{"formula": "palladium ditelluride", "sg": "No. 164", "case": "-3% uniaxial strain along [11-20]", "experiment": "unstrained PdTe2 (P-3m1): volume = 23.90 Å³/atom (113 K, diffraction)", "xc": "PBE", "volume [Å³ per atom]": 25.1}
{"formula": "cubic boron monophosphide", "case": "at 10 GPa", "experiment": "BP (F-43m) at ambient pressure: volume = 11.68 Å³/atom (diffraction)", "xc": "PBE", "volume [Å³ per atom]": 11.1}
{"formula": "rock-salt lanthanum monoantimonide", "case": "-3% biaxial strain in the (001) plane", "experiment": "unstrained LaSb (Fm-3m): volume = 33.93 Å³/atom (diffraction)", "xc": "PET-OMat-S (machine-learned potential)", "volume [Å³ per atom]": 33.3}
{"formula": "wurtzite MgO", "sg": "P63mc", "experiment": "MgO (Fm-3m): volume = 9.34 Å³/atom (diffraction)", "xc": "rigid-ion Morse (force field)", "volume [Å³ per atom]": 12.1}